DFT results

## Fe3CoB2 (Fmm2), (110) surface, 3.5 Å film
LDA results
surface energy: 3.35 J/m²

## SnSSe (#186), neutral Se vacancy, (0001) biaxial strain ε = +1.6% (indexed on the ordered crystal's axes), 24 atoms per cell
PBE+D3(BJ) results
mean outward shift of the defect site's first shell of neighbours: 0.016 Å
largest shift of a host atom: 0.638 Å

## Si5CGe4 (#160), (11-20) slab, film 7.5 angstroms in thickness
PET-OMAD-S (machine-learned potential) results
surface energy: 0.98 J/m²

## ZrO2 (zirconium dioxide) (#137), (100) slab, film 5.4 angstroms in thickness
revTPSS results
electron affinity: 1.99 eV
experiment: ZrO2 (phase not stated): electron affinity = 2.07 eV

## chalcopyrite magnesium silicon arsenide, neutral Mg on the Si site, calculated in a cell of 32 atoms
PBEsol results
remark: doubtful: the moment doesn't fit the electron count, so bands are partly filled on this k-mesh
net spin moment of the cell: 1.133 μB
largest spin moment on one atom: 0.073 μB

## rock salt hafnium carbide (#225)
r2SCAN results
lattice constant a: 4.640 Å
density: 12.66 g/cm³
mean distance to the nearest neighbour: 2.320 Å
mean distance from Hf to its 6 nearest neighbours: 2.320 Å
experiment: a = 4.638 Å, density = 12.67 g/cm³ (fcc)

## ordered Cr2Ga0.5Al0.5C (#187), Cd substituting for Al, substitution level 1/4
LAK results
remark: doubtful: it includes the strain energy of another functional's geometry
substitution energy: 1.66 eV

## MnTiAsSb (#156)
PBE results
net magnetic moment: 0.84 μB per atom

## wurtzite silicon carbide, (10-10) slab, film thickness: 10.7 Å, termination: H
PBE+D3 results
remark: doubtful: it includes the strain energy of another functional's geometry
surface energy relative to the bulk and H2 molecules: 0.070 J/m²

## Mg3ZnCd2S3Se3 (P31m)
PBEsol results
density: 3.958 g/cm³
mean distance to the nearest neighbour: 2.444 Å
lattice constant a: 7.128 Å
lattice constant c: 6.640 Å
mean distance from Cd to its 4 nearest neighbours: 2.593 Å
mean distance from Zn to its 4 nearest neighbours: 2.401 Å

## hexagonal chromium disilicide, (0001) slab, film 8.4 angstroms in thickness
LAK results
remark: doubtful
work function: 4.14 eV
experiment: CrSi2 (P6222): work function = 3.7 eV

## HgZn2SeTe2 (P3m1)
PBEsol results
computed gap between filled and empty levels: 0.000 eV

## HfWTi2O8 (#35), neutral O vacancy (site 3 of 4), 24-atom supercell, referenced to the pure elements
PBEsol results
formation energy: 5.70 eV

## BaSrTiNbO6 (Pmmm)
SevenNet-0 (machine-learned potential) results
bulk modulus: 160 GPa

## YSc2InN4 (I-4m2), (100) surface, 4.6 Å film
RPBE results
remark: doubtful: it includes the strain energy of another functional's geometry
surface energy: 0.72 J/m²

## rhombohedral tungsten disulfide, atomically thin sheet, 2L
LDA results
remark: doubtful
electron affinity: 4.11 eV